| Compound | Space group | System | Functional | Formation energy per atom [eV per atom] | expt. |
|---|---|---|---|---|---|
| B2 ScPt | Pm3̄m | spin polarization neglected | r²SCAN | -1.30 | ScPt (Pm-3m): formation enthalpy = -209.6 kJ/mol |
| KFeSi₂O₆ | Fdd2 | - | GGA-PBE | -2.26 | - |
| TaNiP | P6̄2m | - | r²SCAN | -0.74 | - |
| TmP₅ | P2₁/m | - | r²SCAN | -0.63 | - |
| Sc3Ru3P2N | P-62m | - | GGA-PBE | -0.78 | - |
| C₂HO₂NS₂ | P2₁/c | - | r2SCAN+D4 | -0.49 | - |
| Y₂MoO₆ | C2/m | - | r²SCAN | -3.13 | - |
| TiW5Tc2 | Pn-3m | - | r²SCAN | -0.13 | - |
| LiCaF₃ | C222₁ | - | r2SCAN0 | -3.82 | - |
| ScP₂ | C2/m | - | r²SCAN | -0.89 | - |
| LuUSe₄ | Imm2 | - | r²SCAN | -1.62 | - |
| ordered ZrBr₁.₅Cl₀.₅ | P2₁/m | - | r2SCAN+rVV10 | -1.62 | - |